Hf2Ti2CN3 (space group P-3m1); PBEsol+DMFT; long-time d-shell moment in the paramagnet (maximum over sites): 0.073 Bohr magnetons; maximum short-time (τ = 0) d-shell moment: 1.407 Bohr magnetons; quasi-particle mass in units of the bare band mass: 1.090
trigonal Ba$_{3}$S$_{2}$Te (space group P-3m1); PET-OMAD-S+D3(BJ) (machine-learned potential) (remark: without LO-TO splitting); highest Γ-point phonon frequency: 224 cm-1
V2MoO8 (space group Cmm2), +2% biaxial strain in the (001) plane; DFT (r2SCAN); total energy per atom referenced to zero strain: 11.08 meV atom⁻¹; average of the two in-plane principal stresses (tension taken as positive): 6.901 GPa
1T-NbTe$_{2}$, ε_[1-100] = -1.5%, uniaxial; vdW-DF-cx; calculated electronic band gap: 0.00 eV [measured: unstrained NbTe2 (C2/m): band gap 0 eV (a metal, no gap)]
rhombohedral Zn$_{5}$S$_{2}$SeTe$_{2}$ (space group R3m), [1-100] axis strained by +1.5%, remaining dimensions unchanged; hybrid DFT (HSE06); mean nearest-neighbour (NN) spacing: 2.462 angstrom; distance from tellurium to the closest atom in its first coordination shell: 2.591 angstrom; d$_{max}$ from Te to its first coordination shell: 2.667 angstrom
trigonal IrNaS$_{2}$ (space group P3m1); evGW0@r²SCAN; calculated E$_{g}$^dir: 2.087 eV
In2BiSbSe4 (space group P2/m); DFT (LDA); formation energy: -0.33 eV/atom
Co4NiPtGa6 (space group I4/mmm), at 10 GPa; r²SCAN+SOC; cell volume per atom: 11.6 Å^3/atom
monoclinic Bi$_{4}$Au$_{3}$AgCa$_{2}$Ba$_{2}$ (space group Cm); DFT (r2SCAN) (remark: doubtful: it includes the strain energy of another functional's geometry); formation energy: -0.80 eV/atom
ZrHf3N4 (space group I4/mmm); DFT (r2SCAN); formation energy: -1.90 eV/atom
Mn2B (space group I4/mcm); DFT (r2SCAN); min. optical phonon freq. at Γ (imag. as negative): 230.3 cm-1
Na3TeF (space group Pm-3m), +1.2% uniaxial strain along [111]; PET-OMAD-S (machine-learned potential); total energy per atom referenced to zero strain: 0.433 meV atom⁻¹; uniaxial tensile stress (negative in compression): 0.567 GPa
Li2SrSnSe4 (space group I-42m); DFT (r2SCAN); cell volume per atom: 25.7 Å^3/atom
rhombohedral ReCaF$_{6}$ (space group R-3); DFT (PBEsol) (remark: doubtful: this method may have relaxed the cell to another structure than the given one; without LO-TO splitting); highest Γ-point phonon frequency: 658 cm-1
orthorhombic AlZnYLa (space group Imm2); TM; average DOS within approximately ±0.4 eV of the Fermi level: 0.754 states/eV per atom
monoclinic Zr$_{2}$PSe$_{2}$ (space group C2/m); HSE03+SOC; calculated electronic band gap: 0.00 eV
cubic Ni$_{2}$P (space group Fm-3m); PBEsol+DMFT; long-time d-shell moment in the paramagnet (maximum over sites): 0.074 Bohr magnetons; maximum short-time (τ = 0) d-shell moment: 1.006 Bohr magnetons; quasi-particle mass in units of the bare band mass: 1.303
cubic Ga$_{2}$Ti$_{6}$BC (space group Fm-3m); WC; formation energy: -0.58 eV/atom
ScIn2GaN4 (space group C2/m), +3% biaxial strain in the (010) plane; PET-MAD-S 1.6 (machine-learned potential); total energy per atom referenced to zero strain: 24.34 meV atom⁻¹; average of the two in-plane principal stresses (tension taken as positive): 10.76 GPa
wurtzite AlAs (space group P6$_{3}$mc), ε_[0001] = -2.4%, uniaxial; WC+SOC; calculated electronic band gap: 1.37 eV [measured: unstrained AlAs (F-43m): band gap 2.16 eV (approximate)]
orthorhombic InZnAg$_{2}$ (space group Cmmm); revTPSS (remark: doubtful: it includes the strain energy of another functional's geometry); formation energy: 0.01 eV/atom
monoclinic Ga$_{5}$AlN$_{3}$P$_{3}$ (space group Cm); r²SCAN+D3(BJ); volumetric mass density: 4.589 g/cm^3; mean nearest-neighbour (NN) spacing: 2.047 angstrom; lattice parameter along the a axis: 6.066 angstrom; b: 10.51 angstrom; lattice parameter c: 6.140 angstrom; conventional unit-cell parameter β: 109.2 deg
rhombohedral TaNaN$_{2}$ (space group R-3m), pressurized to 10 GPa; SCAN; cell volume per atom: 11.1 Å^3/atom
hcp Al; hybrid DFT (HSE06); average Fermi velocity: 16.55 10⁵ m/s
Ge5Si3 (space group P-4m2); rSCAN (remark: doubtful: it includes the strain energy of another functional's geometry); formation energy: 0.01 eV/atom
rhombohedral Pd$_{3}$Mo (space group R-3m); MACE-MPA-0 (machine-learned potential) (remark: without LO-TO splitting); highest Γ-point phonon frequency: 206 cm-1
Sr2LaNbO6 (space group R-3); DFT (r2SCAN); lattice parameter along the a axis: 6.069 angstrom; lattice parameter c: 14.34 angstrom; volumetric mass density: 5.479 g/cm^3; mean nearest-neighbour (NN) spacing: 2.140 angstrom; minimum distance from Nb to any other atom: 2.003 angstrom
orthorhombic Ag$_{3}$NbTa (space group Cmcm); PET-OMAD-S (machine-learned potential) (remark: without LO-TO splitting); highest Γ-point phonon frequency: 200 cm-1
β-SrBr$_{2}$; HSE06+D3; cell volume per atom: 33.4 Å^3/atom [measured: SrBr2 (P4/n): volume 32.08 Å³/atom (diffraction)]
rhombohedral In$_{4}$Au$_{2}$Pd (space group R-3m); DFT (r2SCAN); min. optical phonon freq. at Γ (imag. as negative): 50.16 cm-1
triclinic Ge$_{4}$S$_{7}$O (space group P1); DFT (r2SCAN); static relative permittivity: 8.6
tetragonal HfMgK$_{2}$Te$_{4}$ (space group I-42m); PET-OMAD-S (machine-learned potential); elastic tensor component C$_{44}$: 7.86 GPa; isotropic Poisson ratio (VRH): 0.277; aggregate compressional wave velocity V$_{P}$: 2.556 km/s; isotropic aggregate V$_{S}$: 1.420 km/s; Debye temperature derived from elastic moduli: 146.4 K